- Ta4Ir5P5 (space group #82), at 2 GPa: PBE0-1/3 computed band gap 2.89 eV
- MnFe4Pt3Ni4 (space group #47): HSE06 (remark: doubtful: it relaxed to a cell whose proportions differ from the given one's by over 8%) computed band gap 0.00 eV
- Sn2Si4GeC (space group Pm): HSE06 computed band gap 0.00 eV
- Ir2PtGa3 (space group #123): HSE06 computed band gap 0.00 eV
- pavonite (AgBi3S5), +3% biaxial strain in the (100) plane: HSE06 computed band gap 1.04 eV; vs observed: unstrained AgBi3S5 (C2/m): band gap = 0.6 eV (polycrystal, 295 K, diffuse reflectance absorption edge)
- SrHgGeSe4 (space group Ama2), at 1 GPa: HLE16 computed band gap 1.82 eV; vs observed: SrHgGeSe4 (Ama2) at ambient pressure: band gap = 2.42 eV (powder)
- YRu2Cd3 (space group #191), at 15 GPa: SG4 computed band gap 0.00 eV
- SrCuInS3 (space group Cmcm), -1.5% uniaxial strain along [001], other dimensions held: r2SCAN computed band gap 0.87 eV
- Pb2Zn3S5 (space group #160), at 3 GPa: PBEsol computed band gap 0.40 eV
- Nb7Ir (space group #166): PBEsol computed band gap 0.00 eV
- InGa2Al3As6 (space group R3): mBJ computed band gap 1.61 eV
- ordered Mg0.5Cd0.5GeAs2 (space group #1): HSE06 computed band gap 0.98 eV